DFT results

Compound	Space group	System	Functional	Result	experiment
CrScGe<sub>2</sub>	Pbam, orthorhombic	-	r²SCAN	formation energy -0.51 eV per atom	-
Nb<sub>7</sub>Sr<sub>6</sub>O<sub>21</sub>(21-31) surface	R-3, rhombohedral	-	r²SCAN	adsorption energy of whole CH4 in r2SCAN -0.24 eV	-
Cu<sub>2</sub>Sc<sub>6</sub>O	P2<sub>1</sub>/c, monoclinic	-	r²SCAN	density 4.19 g/cm³; energy above competing phases 20 meV/atom; cohesive energy 4.74 eV/atom; states at Fermi level 0.13 per eV per atom	-
tetragonal Dy-Cu-Al compound DyCuAl₃	I4mm	-	r²SCAN	bulk modulus 96 GPa	-
IrInO<sub>4</sub>	P2<sub>1</sub>/c, monoclinic	-	r²SCAN	elongation of the equilibrium shape 1.42; flatness of the equilibrium shape 1.02; share of the equilibrium shape on its main form of face 56 %; mean surface energy of the equilibrium shape 1.31 J/m²; formation energy of a 5 nm particle -1.093 eV per atom; sphericity of the equilibrium shape 0.88	-
V12Sn3Si	Pmmm	-	r²SCAN	shear modulus 67 GPa; Young's modulus 175 GPa	-
BeZn<sub>2</sub>O<sub>3</sub>	Cmc2<sub>1</sub>, orthorhombic	-	r²SCAN+rVV10	density 5.30 g/cm³; energy above competing phases 16 meV/atom; cohesive energy 4.71 eV/atom	-
Co<sub>2</sub>LaAs<sub>2</sub>	I4/mmm, tetragonal	-	r²SCAN	volume 17.2 Å³ per atom	volume 17.21 Å³/atom (298 K, diffraction)
ZrGeTe<sub>3</sub>	R-3, rhombohedral	neutral germanium monovacancy (V<sub>Ge</sub>)	r²SCAN+rVV10	change of the net moment by a vacancy 0.00 μB	-
sodium hexabromorhenate(IV)	R-3, rhombohedral	-	r²SCAN+rVV10	magnetic moment 0.00 μB per atom	-
MoBi<sub>8</sub>As<sub>7</sub>S<sub>24</sub>	P1, triclinic	-	HSEsol	calculated band gap 1.51 eV	-
wolframite indium orthoniobate	-	-	r²SCAN+rVV10	bulk modulus 185 GPa	bulk modulus 179 GPa (powder, synchrotron X-ray diffraction under pressure)